Calculated properties

Cu2In2S3Te (C2), +3.6% shear strain between [100] and [010] | PET-MAD-S 1.6+D3(BJ) (machine-learned potential) | E(ε) − E(0): 3.248 meV atom⁻¹ | τ: 1.238 GPa
trigonal Se (P3₁21), ε_biax = -3% in the (0001) plane | LDA (remark: doubtful: it relaxed to a cell whose proportions differ from the given one's by over 8%) | E(ε) − E(0): 7.713 meV atom⁻¹ | average in-plane normal stress (+ tensile, − compressive): -1.631 GPa
Hf₃STe₅ (P3m1) | rVV10 | elastic stiffness constant C33: 40.77 GPa | elastic stiffness constant C44: 12.08 GPa | VRH Poisson's ratio: 0.238
AlGa₂B₂Sb₅ (R3m) | PET-OMAD-S (machine-learned potential) | bulk modulus B: 63 GPa
CaGe (Cmcm), keeping the CaSn lattice | LDA | density of states N(E) averaged over approximately EF ± 0.2 eV: 0.444 states/eV per atom | average electron speed at the Fermi level: 4.693 10⁵ m/s
Cu₃K₂CsAs₂ (R-3m) | r²SCAN | V/N: 26 Å³ per atom
CuYIn (P63/mmc) | GGA-PBEsol | density of states N(E) averaged over approximately EF ± 0.2 eV: 0.645 states/eV per atom | modulus of rigidity (Hill average): 43.59 GPa | modulus of elasticity (Hill average): 110.6 GPa | VRH Poisson's ratio: 0.268 | longitudinal wave speed cL in a polycrystal: 4.403 km s⁻¹ | shear sound speed (polycrystalline): 2.478 km s⁻¹
Sc2MnRu2Sn (C2/m) | r²SCAN | length of lattice vector a: 7.927 Å | b: 4.575 Å | lattice constant c: 5.534 Å | density: 7.707 g/cm^3 | mean nearest-neighbour distance: 2.746 Å | average distance from Ru to its 8 nearest neighbors: 2.780 Å
Cs₂SiCl₅Br (I4mm) | HSE | calculated direct gap Eg,dir: 4.133 eV
PdMn₂Nb₃ (P4/mmm) | optB86b-vdW | V/N: 15 Å³ per atom
ordered Sn₀.₂₅Ge₀.₇₅ (P3m1), under uniaxial strain of -2% in the [11-20] direction | LDA | density of states N(E) averaged over approximately EF ± 0.2 eV: 0.100 states/eV per atom | E(ε) − E(0): 3.206 meV atom⁻¹ | σ_uniaxial (tensile > 0): -2.020 GPa
IrAuO₂ (P6₃/mmc) | HISS | calculated direct gap Eg,dir: 3.482 eV | modulus of rigidity (Hill average): 62.68 GPa | modulus of elasticity (Hill average): 171.4 GPa | elastic stiffness constant C11: 308.9 GPa | elastic stiffness constant C12: 133.8 GPa | elastic stiffness constant C13: 164.5 GPa
AlN (Fm-3m), ε_biax = +2.4% in the (001) plane | HSE | calculated bandgap: 5.5 eV; vs experimental value: unstrained AlN (phase not stated): band gap 6.2 eV (298 K, second group's measurement, ±0.1 eV, optical absorption)
ordered TcAs₁.₅P₂.₅ (P1), keeping the Mn₂As₃P₅ lattice | r²SCAN | lowest zone-center optical phonon frequency (negative if imaginary): 122.9 cm⁻¹
AlCo₂Ge (P4/mmm) | GGA-PBEsol | bulk modulus B: 199 GPa
MgBa₂Se₂Cl₂ (I4/mmm), keeping the Ba₂MgS₂Cl₂ lattice | r²SCAN | lowest zone-center optical phonon frequency (negative if imaginary): -49.61 cm⁻¹ | mean high-frequency relative permittivity: 4.101 | orientationally averaged refractive index in the long-wavelength limit: 2.025 | optical anisotropy Δn (ne − no): -0.094
Ru₂NbTi (P4/mmm) | HSE12 | calculated bandgap: 0.0 eV
AgIr₂ScB₂ (Cmmm) | GGA-PBEsol | bulk modulus B: 196 GPa
Ni₂RhTi (I4/mmm) | r²SCAN | magnetic moment: 0.3 μB per atom
VYS₄ (I4₁/amd) | vdW-DF-cx (remark: doubtful: it includes the strain energy of another functional's geometry) | ΔHf: -1.3 eV per atom
ZnMg₂BN₃ (P6₃/mmc) | LDA | V/N: 12 Å³ per atom
NbIrCo2 (P4/mmm), +1.6% biaxial strain in the (110) plane, other dimensions held | HSEsol | density of states N(E) averaged over approximately EF ± 0.2 eV: 0.315 states/eV per atom | average electron speed at the Fermi level: 5.340 10⁵ m/s | E(ε) − E(0): 14.04 meV atom⁻¹ | average in-plane normal stress (+ tensile, − compressive): 10.94 GPa
ordered Hf₀.₅Zr₁.₅Au (P4mm) | PET-OMAD-S (machine-learned potential) | V/N: 20 Å³ per atom
CuC₂N₃ (Cmcm), ε_biax = +2% in the (001) plane | optB88-vdW (remark: without LO-TO splitting) | highest Γ-point phonon frequency: 2304 cm⁻¹; vs experimental value: unstrained CuC2N3 (Cmcm): highest zone-centre phonon 2294 cm⁻¹ (powder, Raman and infrared spectroscopy)
Ga₃AgSc₂ (P3m1) | GGA-PBEsol | bulk modulus B: 91 GPa
BaAg2SnS4 (I222), -3.6% uniaxial strain along [010], other dimensions held | evGW@r²SCAN | calculated direct gap Eg,dir: 2.460 eV
Ni₂PtMn (P4/mmm) | SevenNet-0 (machine-learned potential) | bulk modulus B: 128 GPa
MgNi3Ag2 (P-3m1) | WC (remark: doubtful: it includes the strain energy of another functional's geometry) | ΔHf: 0.1 eV per atom
SnAuAg (F-43m) | LDA | ΔHf: -0.1 eV per atom
Re₂NiO₈ (P-3m1), ε_biax = +2% in the (0001) plane | r²SCAN+rVV10 | length of lattice vector a: 5.756 Å | lattice constant c: 5.718 Å | density: 5.660 g/cm^3 | mean nearest-neighbour distance: 1.750 Å | min. Ni–1NN distance: 2.009 Å | first-shell Ni bond distance (max.): 2.009 Å; vs experimental value: unstrained Re2NiO8 (P-3m1): a = 5.672 Å (single crystal, 295 K, single-crystal X-ray diffraction)
Y2VAsO8 (I-4m2) | r²SCAN | average lattice thermal conductivity at 300 K: 9.596 W/mK | lattice thermal conductivity perpendicular to the c axis at 300 K: 8.392 W/mK | c-axis component of the lattice thermal conductivity tensor at 300 K: 12.00 W/mK | lattice thermal conductivity (κxx + κyy + κzz)/3 at 300 K with one isotope per element: 9.606 W/mK
In2Al5As4Sb3 (R3m) | LC-ωPBE | calculated direct gap Eg,dir: 4.867 eV